Calculations on Ti3InB in Pm-3m with HSE12 yield a Poisson's ratio (Hill) of 0.189, a longitudinal sound velocity v_l (polycrystalline) of 7.255 km/s, a transverse sound velocity v_t of the polycrystalline aggregate of 4.494 km/s and a θ_D from elastic constants of 588.1 K.
With DFT (PBEsol), we obtain for BeZn3Se2Te2 in Pmm2 (at 1.5 GPa) a static k value of 10.3.
With DFT (r2SCAN), we obtain for Zn2Sc2Zr in I4/mmm (remark: doubtful) an e-ph coupling constant of 0.483.
With PBEsol0, we obtain for AlPS3Se in P1 (+0.8% biaxial strain in the (001) plane) a calculated bandgap energy of 3.75 eV.
With mBEEF, we obtain for Ga3AlPAs3 in P3m1 (-2% biaxial strain in the (0001) plane) an average volume per atom of 21.7 Å³ per atom.
Calculations on LaFeSi2 in C2/m with hybrid DFT (HSE06) yield an average DOS within approximately ±0.4 eV of the Fermi level of 0.567 states/eV per atom.
With DFT (PBEsol), we obtain for K4Ca2Cd2BiSb3 in Fmm2 (remark: doubtful) an ε_∞ (isotropic average) of 9.111 and an orientationally averaged refractive index in the long-wavelength limit of 3.018.
With DFT (r2SCAN), we obtain for MoW2N6 in C222 a largest Mo–ligand distance in the first coordination shell of 1.835 angstrom.
Calculations on AuCu3 in P63/mmc with DFT (PBEsol) yield an average DOS within approximately ±0.2 eV of the Fermi level of 0.328 states/eV per atom.
With HSE12s, we obtain for GdLiO2 in R-3m an average volume per atom of 15.6 Å³ per atom.
Calculations on TaTiZn4 in Pmmm with SevenNet-l3i5 (machine-learned potential) yield a Hill shear modulus of 36.26 GPa, an E_Hill of 100.0 GPa, a Poisson's ratio (Hill) of 0.379, a longitudinal sound velocity v_l (polycrystalline) of 4.615 km/s, a transverse sound velocity v_t of the polycrystalline aggregate of 2.037 km/s and a θ_D from elastic constants of 274.4 K.
Calculations on LaScIr in P4/nmm with DFT (r2SCAN) yield a ρλ figure of merit for c-axis transport of 8.144 10⁻¹⁶ Ω m².
Calculations on hcp scandium in P63/mmc with DFT (r2SCAN) yield a theoretical density of 2.997 g/cm3, an avg. NN distance r_NN of 3.230 angstrom, an a of 3.329 angstrom, a c of 5.191 angstrom and an average distance from Sc to its 12 nearest neighbors of 3.279 angstrom. Measurements on it find a density of 3 g/cm³ (hcp) and a = 3.31 Å (hcp).
With hybrid DFT (HSE06), we obtain for Sr3Al2SnGe in Imm2 an average volume per atom of 30.2 Å³ per atom.
Calculations on Al7P2Sb5 in R3m with DFT (r2SCAN) yield an average volume per atom of 26.8 Å³ per atom.
Calculations on BaRuNiO6 in P312 with DFT (PBEsol) (remark: without LO-TO splitting) yield a maximum zone-center phonon frequency (no LO-TO splitting) of 696 cm⁻¹.
With DSH, we obtain for Al2SnSe in I-42d a calculated bandgap energy of 1.61 eV.
Calculations on Sn3Ge4 in R-3m with DFT (PBEsol) (remark: metallic, and in good metals electrons carry most of the heat; the lattice part leaves out scattering by electrons, so may be too high) yield a lowest zone-center optical phonon frequency (negative if imaginary) of 25.46 cm⁻¹, an orientation-averaged phonon thermal conductivity at room temperature of 16.82 W/mK, a lattice thermal conductivity κ_⊥ (normal to c) at room temperature of 18.23 W/mK, a κ_ph ∥ c at room temperature of 13.99 W/mK and a Tr(κ_L)/3 at room temperature with zero isotopic mass variance of 18.00 W/mK.
With DD-r2SCANH+SOC, we obtain for SrPbF6 (strontium hexafluoroplumbate(IV)) in R-3 (+6.75% shear strain between [1-100] and [11-20]) a calculated lowest direct bandgap of 10.20 eV.
With DFT (PBEsol), we obtain for Ge2Nb2O7 in C2/m a directional harmonic mean hole mass ⟨1/m_h*⟩⁻¹ of 1.197 m₀.
With HSE06+D3, we obtain for BaSeSO6 in R3 (+1.6% biaxial strain in the (0001) plane, other dimensions held) (remark: doubtful: a control may not isolate what it is meant to, or may not be quite as described) a lowest zone-center optical phonon frequency (negative if imaginary) of 33.51 cm⁻¹.
With DFT (r2SCAN), we obtain for Zr4GaSiC2 in P-6m2 an average DOS within approximately ±0.2 eV of the Fermi level of 0.347 states/eV per atom.
Calculations on Na3LuBr6 in R3 with SevenNet-l3i5 (machine-learned potential) yield an average volume per atom of 31.6 Å³ per atom.
Calculations on Ag4Si in Cmmm with optPBE-vdW yield an average volume per atom of 18.6 Å³ per atom.
With r2SCAN+rVV10, we obtain for rock-salt lead monoselenide in Fm-3m (-0.5% biaxial strain in the (110) plane) a theoretical density of 8.262 g/cm3, an avg. NN distance r_NN of 3.055 angstrom, a d_min(Pb–first shell) of 3.055 angstrom, a largest Pb–ligand distance in the first coordination shell of 3.068 angstrom and an ε_zz (z normal to the (110) plane) of 0.377 %. As measured, unstrained PbSe (clausthalite, cubic, Fm-3m) has a density of 8.1 g/cm³ (single crystal).
Calculations on WAu6Sn in P4/mmm with DFT (r2SCAN) yield an average volume per atom of 18.0 Å³ per atom.
Calculations on CrB4 in Immm (+0.8% uniaxial strain along [100]) with revTPSS yield an average DOS within approximately ±0.2 eV of the Fermi level of 0.116 states/eV per atom.
With DFT (r2SCAN), we obtain for RbBe2F5 in C2 (+6.75% shear strain between [001] and [010]) an avg. NN distance r_NN of 1.673 angstrom, a d_min(Be–first shell) of 1.487 angstrom and a largest Be–ligand distance in the first coordination shell of 1.580 angstrom.
Calculations on V7Ru in Im-3m with r2SCAN+SOC yield an average volume per atom of 13.2 Å³ per atom.
Calculations on Ta4Cr3 in P6/mmm with r2SCAN+rVV10 yield a calculated bandgap energy of 0.00 eV.
Calculations on BaAu2P4 in Fddd (+1% biaxial strain in the (010) plane) with HISS yield a lowest zone-center optical phonon frequency (negative if imaginary) of 18.76 cm⁻¹.
With DFT (r2SCAN), we obtain for Cu2CdGeTe4 in I-42m (at 0.5 GPa) a volume change of -0.944 %.